Compound, Space group, Case, Theory, V/N [A^3/atom], measured
PtCu, #99, -, vdW-DF, 14.6, -
Cd2Hg2S3Se, #25, -, SCAN, 26.3, -
ordered Cd0.8Mg0.2S, #119, -, DFT-r2SCAN, 24.8, -
NaCaCdInBr6, #146, -, optPBE-vdW, 32.8, -
MgSbSe2I, #12, +0.8% strain applied along the [100] axis, MACE-MPA-0 (machine-learned potential), 29.1, -
anti-CdI2-type Ti2O, P-3m1, -, DFT-HSE06, 11.9, -
FeNi2MgN, #123, -, DFT-r2SCAN, 11.2, -
Mg3ZnO4, Pm-3m, -1% biaxial strain in the (001) plane, revTPSS, 9.4, -
LiZrPdGa, #216, -, DFT-PBEsol, 15.3, -
Y2CuAl, #225, -, MS0, 22.7, -
YNi2Zn, #166, -, BLYP, 17.5, -
MgGa2HfO6, #146, -, MN15, 10.4, -
MoNi2, #191, -, AM05, 11.8, -
open-framework silicon (Si24), -, -, SevenNet-0 (machine-learned potential), 22.0, "Si (Fd-3m): volume 20.02 Å³/atom (300 K, diffraction)"
Ti2CuPd5, #139, -, DFT-r2SCAN, 14.5, -
Zn2SnSiSb4, I-4, -, PET-MAD-S 1.6 (machine-learned potential), 29.4, -
Pb4P2IBr, #10, -, LAK, 33.0, -
BiSO, #139, -, SOGGA, 18.3, -
ordered MgS0.5Te0.5, #122, -, TPSS, 28.1, -
Sn2SiS2Se4, #156, under 1 GPa, r2SCAN+D3(BJ), 22.8, -
AsSBr, P-1, at 6 GPa, optB88-vdW, 21.9, -
A15 Cr3Pt, -, -, r2SCAN+SOC, 12.4, volume 13.03 Å³/atom (diffraction)
B3 beryllium telluride, -, -, SCAN+rVV10, 22.3, -
ordered AlAs0.5Sb0.5, #156, under 2 GPa, DFT-PBEsol, 25.1, -
Nb6TiPt, #200, -, PET-OMat-S (machine-learned potential), 17.9, -
CSi3, P-6m2, +1.5% biaxial strain in the (0001) plane, MEAM (force field), 15.6, -
BaSrTiSe4, #11, -, DFT-PBEsol, 29.0, -
CuAlSn2O6, #146, under 4 GPa, HSEsol, 10.4, -
Cu2CdSnSe3Te, #8, ε_biax = -0.5% in the (010) plane, DFT-PBEsol, 25.2, -
cotunnite-type SrH2, Pnma, -, PET-OMAD-S (machine-learned potential), 14.2, "volume 14.93 Å³/atom (293 K, diffraction)"
Mo4SiC2P, #187, -, BEEF-vdW, 12.8, -
NaBe4P3, R-3m, -, DFT-PBEsol, 14.2, -